Simulation summary

Calculations on wurtzite CdSe (space group P63mc) with r2SCANh yield a c33 of 83.7 GPa, a c44 of 13.3 GPa and a c66 of 14.6 GPa. Measurements on CdSe (P63mc) find a C33 of 83.6 GPa (single crystal, 298 K), a C44 of 13.2 GPa and a C66 of 14.3 GPa.
Calculations on germanium with OFR2 yield a c33 of 117 GPa, a c44 of 66.7 GPa and a c66 of 66.7 GPa. In the lab, it shows a C44 of 66.799 GPa (diamond, single crystal, 298 K).